Within HSE06, a (1 0 1)-oriented VSn2 surface (I4/mcm) (10.3-Å-thick slab) is found to have a calculated E_gap of 0.00 eV.

TbZrSb (I4/mmm) was studied in PBEsol+SOC, where its calculated E_gap equals 0.00 eV.

Within HSE06, a (1 1 0)-oriented MoP surface (I41md) (6.8-Å-thick slab) is found to have a calculated E_gap of 0.00 eV. Experimentally, bulk MoP (P-6m2) has a band gap of 0 eV (a metal, no gap).

a (1 0 0)-oriented CaAg2SnS4 surface (I-42m) (15.3-Å-thick slab) was studied in HSE06, where its calculated E_gap equals 2.27 eV.

a (1 0 0)-oriented CaO2 surface (Pna21) (3.5-Å-thick slab) was studied in HSE06, where its calculated E_gap equals 4.62 eV.

Within rVV10, WHfTe2S2 (Cm) is found to have a calculated E_gap of 0.00 eV.

Within r2SCAN, a (11-20)-oriented TiSiC2 surface (R3m) (4.8-Å-thick slab) is found to have a calculated E_gap of 0.00 eV.

a (1 0 0)-oriented SrPdNiSb2 surface (P4/nmm) (6.8-Å-thick slab) was studied in PBEsol, where its calculated E_gap equals 0.00 eV.

Within N12-SX, a (0 1 0)-oriented LiCNS surface (Pnma) (7.3-Å-thick slab) (remark: doubtful: the cells may differ in a second way, such as a distortion that only some of them made, so their differences needn't come from the stated change) is found to have a calculated E_gap of 5.54 eV.

Within PBEsol, Ag2MnSnBr6 (R-3) is found to have a calculated E_gap of 1.25 eV.

Within PBEsol, a (1 1 0)-oriented IrBi2 surface (C2/m) (7.8-Å-thick slab) is found to have a calculated E_gap of 0.00 eV. When bulk IrBi2 (phase not stated) is measured, the band gap is 0 eV (a metal, no gap).

Cs3TcO4 (I-42m) was studied in r2SCAN, where its calculated E_gap equals 1.18 eV.

a (0 0 1)-oriented PdIn surface (P213) (10.4-Å-thick slab) was studied in HSE06, where its calculated E_gap equals 0.00 eV. Measurements on bulk PdIn (B2, Pm-3m) find a band gap of 0 eV (a metal, no gap).

Within LDA, Sc4Sb2PS (Cmmm) is found to have a calculated E_gap of 0.00 eV.

Sr2Y2Au2Se3S3 (Pm) was studied in WC, where its calculated E_gap equals 0.58 eV.

Within HSE06, Cs2AgAuCl5F (Fmm2) (remark: doubtful: two programs disagree under PBEsol) is found to have a calculated E_gap of 2.09 eV.

a (1 0 0)-oriented K2CaBr4 surface (C2/m) (12.2-Å-thick slab) was studied in N12-SX, where its calculated E_gap equals 5.37 eV.

Mg5Zn4 (I4/mmm) was studied in HSEsol, where its calculated E_gap equals 0.00 eV.

Within r²SCAN+SOC, La4SbTe2S (P2/m) is found to have a calculated E_gap of 0.00 eV.

Within PBEsol, a (11-20)-oriented AuCu3Sn2Bi2 surface (P3m1) (10.7-Å-thick slab) is found to have a calculated E_gap of 0.00 eV.

The (110) surface of LaYCu2 (Fm-3m) (7.5 Å film) was studied in PBEsol, where its calculated E_gap equals 0.00 eV.

Within PBEsol+D3, the (100) surface of MgCd2S2Se (Imm2) (4.1 Å film) is found to have a calculated E_gap of 2.50 eV.

BiSb3Se4Cl4 (Cm) was studied in rVV10, where its calculated E_gap equals 0.73 eV.

Within HSE12s, NiCu5 (P-3m1) is found to have a calculated E_gap of 0.00 eV.